Pt$_{2}$Fe$_{3}$ (P6$_{3}$/mmc) was studied in rMS-RPBEl, where its near-Fermi-level density of states (DOS, window half-width ≈ 0.2 eV) equals 0.992 states/eV per atom, its spin polarization ratio near the Fermi energy equals -66.63 % and its largest local magnetic moment (spin contribution) equals 3.255 μB. Within WC+SOC, Al$_{3}$NiPd$_{2}$Zr$_{3}$ (P$\bar{6}$2m) (uniaxially strained by +1% along [11$\bar{2}$0]) is found to have a near-Fermi-level density of states (DOS, window half-width ≈ 0.2 eV) of 0.474 states/eV per atom. AlB2-type TaB2 (P6/mmm) was studied in PBEsol, where its near-Fermi-level density of states (DOS, window half-width ≈ 0.2 eV) equals 0.326 states/eV per atom, its mean Fermi velocity ⟨v$_{F}$⟩ equals 8.903 10⁵ m/s, its G$_{VRH}$ equals 214.4 GPa, its modulus of elasticity (Hill average) equals 525.7 GPa, its C11 equals 627.5 GPa and its C12 equals 151.0 GPa. Experiment gives it a shear modulus of 228 GPa (powder) and a Young's modulus of 550 GPa. Within PBEsol, AgFr$_{2}$Cl$_{6}$ (Fm$\bar{3}$m) (at 4.5 GPa) is found to have a near-Fermi-level density of states (DOS, window half-width ≈ 0.2 eV) of 0.292 states/eV per atom. Ti2Se3 (R-3m) (-1% uniaxial strain along [11-20]) was studied in r2SCAN+rVV10, where its near-Fermi-level density of states (DOS, window half-width ≈ 0.2 eV) equals 0.857 states/eV per atom, its elastic strain energy equals 0.827 meV atom⁻¹ and its axial stress under uniaxial loading (tensile positive) equals -1.049 GPa. TiTaSi (P$\bar{6}$2m) (using the TaMoSi cell parameters) was studied in LDA, where its near-Fermi-level density of states (DOS, window half-width ≈ 0.2 eV) equals 0.830 states/eV per atom. Zr$_{4}$ZnC$_{2}$Bi (P$\bar{6}$m2) was studied in SOGGA, where its near-Fermi-level density of states (DOS, window half-width ≈ 0.2 eV) equals 0.599 states/eV per atom. Within r2SCAN, W$_{3}$Ta$_{2}$ (R$\bar{3}$m) (uniaxially strained by -4.5% along [0001]) is found to have a near-Fermi-level density of states (DOS, window half-width ≈ 0.2 eV) of 0.510 states/eV per atom, an elastic strain energy of 33.25 meV atom⁻¹ and an axial stress under uniaxial loading (tensile positive) of -16.10 GPa. Rh$_{3}$Cr (Pm$\bar{3}$m) (biaxially strained by +2% in the (001) plane, cell otherwise fixed) was studied in PBEsol, where its near-Fermi-level density of states (DOS, window half-width ≈ 0.2 eV) equals 0.977 states/eV per atom, its mean Fermi velocity ⟨v$_{F}$⟩ equals 4.751 10⁵ m/s, its spin polarization ratio near the Fermi energy equals 37.33 %, its largest local magnetic moment (spin contribution) equals 1.830 μB, its spin-orbit-induced magnetic anisotropy energy (positive for an easy axis) equals -0.009 meV atom⁻¹ and its E$_{MCA}$/V (easy axis positive) equals -0.103 MJ/m³. Tl$_{2}$AsBi (I$\bar{4}$2d) was studied in r2SCAN, where its near-Fermi-level density of states (DOS, window half-width ≈ 0.2 eV) equals 0.131 states/eV per atom. BiTiO3 (R-3c) was studied in vdW-DF3-opt2, where its near-Fermi-level density of states (DOS, window half-width ≈ 0.2 eV) equals 0.450 states/eV per atom. NiPtCo$_{4}$ (Pmm2) was studied in HSE06, where its near-Fermi-level density of states (DOS, window half-width ≈ 0.2 eV) equals 0.259 states/eV per atom, its spin polarization ratio near the Fermi energy equals -22.01 % and its largest local magnetic moment (spin contribution) equals 2.299 μB. VGe2 (P6222) (+2% biaxial strain in the (0001) plane) was studied in optB86b-vdW (remark: doubtful: the average over energy may be far from the value at the Fermi level itself, and can even change the other way), where its near-Fermi-level density of states (DOS, window half-width ≈ 0.2 eV) equals 0.611 states/eV per atom. 1T-NbSe2 (P-3m1) (+1.2% uniaxial strain along [11-20]) was studied in N12-SX, where its near-Fermi-level density of states (DOS, window half-width ≈ 0.2 eV) equals 0.459 states/eV per atom and its mean Fermi velocity ⟨v$_{F}$⟩ equals 5.971 10⁵ m/s. Within PBEsol, Y2Co5Sb2 (P4/mmm) is found to have a near-Fermi-level density of states (DOS, window half-width ≈ 0.2 eV) of 0.933 states/eV per atom, a spin polarization ratio near the Fermi energy of -63.53 %, a G$_{VRH}$ of 28.58 GPa, a modulus of elasticity (Hill average) of 79.32 GPa, a C11 of 141.5 GPa and a C12 of 99.83 GPa. Zn$_{4}$PbS$_{3}$Se$_{2}$ (I4mm) was studied in r2SCAN-L, where its near-Fermi-level density of states (DOS, window half-width ≈ 0.2 eV) equals 0.091 states/eV per atom.